Computed values

* wurtzite gallium monoarsenide [P6₃mc], (0001) in-plane biaxial strain of +2.4%: PBE a-axis length 4.147 angstrom, cell length c 6.625 angstrom, ρ 4.868 g/cc, average nearest-neighbor distance 2.504 angstrom, d_min(Ga–first shell) 2.504 angstrom, maximum distance from Ga to its first-shell neighbors 2.527 angstrom; vs observed: unstrained GaAs (P63mc): a = 3.989, c = 6.564 Å (powder); unstrained GaAs (zincblende, F-43m): density 5.317 g/cm³
* In₄TeSeS₂, two-dimensional structure: r2SCAN a-axis length 4.038 angstrom, b-axis length 6.952 angstrom, average nearest-neighbor distance 2.589 angstrom, thickness d from the bottommost to the topmost atom 5.614 angstrom